15R-SiC (R3m) (+0.8% biaxial strain in the (11-20) plane) was studied in Tersoff (force field), where its volume equals 10.2 Å³/atom. Experiment gives unstrained SiC (P3m1) a volume of 10.33 Å³/atom (diffraction).

Within PET-OMAD-S+D3(BJ) (machine-learned potential), monoclinic ordered In<sub>0.5</sub>Ga<sub>0.5</sub>Se (Cm, monoclinic) (remark: doubtful: it relaxed to a cell whose proportions differ from the given one's by over 8%) is found to have a formation energy of -0.45 eV/atom.